Simulation summary

OFR2 run on Zr₃N₂ (space group R-3m, No. 166), ε_[1-100] = -2.4%, uniaxial finished: near-Fermi-level density of states (DOS, window half-width ≈ 0.2 eV) = 0.434 states/eV per atom
r2SCAN run on GaAl₃AsSb₃ (space group R3m, No. 160) finished: average volume per atom = 27.6 Å³ per atom
r2SCAN run on cubic perovskite BaMoO3 (space group Pm-3m), -1% uniaxial strain along [001] finished: near-Fermi-level density of states (DOS, window half-width ≈ 0.2 eV) = 0.380 states/eV per atom, strain energy per atom = 0.690 meV/atom, σ_uniaxial (tensile > 0) = -2.130 GPa
M08-SO run on In₂BiP (space group P-4m2, No. 115) finished: calculated energy band gap = 0.78 eV
r2SCAN run on MoTa₃ (space group Immm, No. 71), at a pressure of 8 GPa (remark: without LO-TO splitting) finished: maximum zone-center phonon frequency (no LO-TO splitting) = 227 1/cm
r2SCAN run on NbTaSi₂C₄ (space group P3m1, No. 156), ε_[11-20] = -2.4%, uniaxial finished: lattice parameter along the a axis = 3.212 Å, unit-cell parameter c = 11.04 Å, mass per unit volume = 6.458 g cm⁻³, average nearest-neighbor distance ⟨dNN⟩ = 1.947 Å, minimum first-shell distance around Nb = 2.035 Å, maximum distance from Nb to its first-shell neighbors = 2.210 Å
r2SCAN run on Cu2STe (space group R3m) finished: average volume per atom = 20.7 Å³ per atom
LDA run on Ti₅Rh₃ (space group P4/mmm, No. 123) (remark: doubtful: it includes the strain energy of another functional's geometry) finished: formation enthalpy = -0.65 eV per atom
PBEsol run on Mg2Cd3Se2Te3 (space group Imm2) (remark: doubtful) finished: static k value = 9.9
PET-MAD-S 1.6 (machine-learned potential) run on Hg2SeTe (space group P3m1), at 0.5 GPa finished: average volume per atom = 32.2 Å³ per atom
r2SCAN run on Rh₃In₂S₂ (space group R-3m, No. 166) finished: phonon-induced electrical resistivity parallel to the basal plane at 300 K = 62.66 μΩ cm, phonon-limited electrical resistivity ρc at 300 K = 55.92 μΩ cm, dimensionless electron–phonon coupling λel-ph = 0.454, 300 K electron mean free path = 3.691 nm
LDA run on Hf₆C (space group P-31m, No. 162) finished: near-Fermi-level density of states (DOS, window half-width ≈ 0.4 eV) = 0.847 states/eV per atom
r2SCAN run on CsNaGe₂F₆ (space group Pm, No. 6) finished: average volume per atom = 23.2 Å³ per atom
r²SCAN+D3(BJ)-ATM run on InP (space group P42/mnm) (remark: doubtful) finished: ⟨ε∞⟩ = 8.885, directionally averaged long-wavelength refractive index = 2.981; vs experimental value: InP (F-43m): refractive index = 3.05 (at 10000 nm); InP (cubic, F-43m): electronic permittivity = 9.6
r2SCAN run on ordered InP₀.₂₅As₀.₇₅ (space group Pmm2, No. 25) finished: lowest zone-centre optic mode frequency (negative when imaginary) = 52.15 1/cm, average lattice thermal conductivity at 300 K = 28.80 W/m·K, lattice thermal conductivity (κxx + κyy + κzz)/3 at 300 K with one isotope per element = 28.86 W/m·K
PET-OMAD-S+D3(BJ) (machine-learned potential) run on CuAlBr₄ (space group I-4, No. 82) finished: average volume per atom = 25.7 Å³ per atom; vs experimental value: CuAlBr4 (P-42c): volume = 29.04 Å³/atom (293 K, diffraction)
PBEsol run on Pb5S2Se3 (space group I4/mmm) finished: K0 = 56 GPa
SOGGA run on YInCO (space group R-3m, No. 166) finished: hole effective mass mh* harmonically averaged over directions = 0.250 m_0
r2SCAN run on KAgO (space group P4/nmm, No. 129) (remark: without LO-TO splitting) finished: maximum zone-center phonon frequency (no LO-TO splitting) = 334 1/cm
vdW-DF2 run on Ba₂HFI₂ (space group P-4m2, No. 115) finished: c13 = 21.30 GPa, c33 = 24.97 GPa, c44 = 17.45 GPa, Voigt-Reuss-Hill Poisson ratio ν_VRH = 0.276, vL (polycrystal) = 3.031 km s⁻¹, vt (polycrystal) = 1.686 km s⁻¹
SCAN+rVV10 run on Nb₄CuAl (space group I422, No. 97) finished: calculated energy band gap = 0.00 eV
r²SCAN+rVV10 run on CdSnTe₂ (space group R-3m, No. 166), at the lattice parameters of PbSnTe₂ finished: near-Fermi-level density of states (DOS, window half-width ≈ 0.2 eV) = 0.122 states/eV per atom
r2SCAN run on Cu₄ZnAl (space group C2/m, No. 12), biaxially strained by +1.5% in the (100) plane (remark: doubtful: it relaxed to a cell whose proportions differ from the given one's by over 8%) finished: lowest zone-centre optic mode frequency (negative when imaginary) = 111.7 1/cm
r2SCAN run on RbNaIn₂Si₂ (space group P4mm, No. 99) finished: mass per unit volume = 3.806 g cm⁻³, average nearest-neighbor distance ⟨dNN⟩ = 3.000 Å, lattice parameter along the a axis = 4.508 Å, unit-cell parameter c = 8.464 Å, mean distance between the rubidium site and the 13 closest atoms = 3.853 Å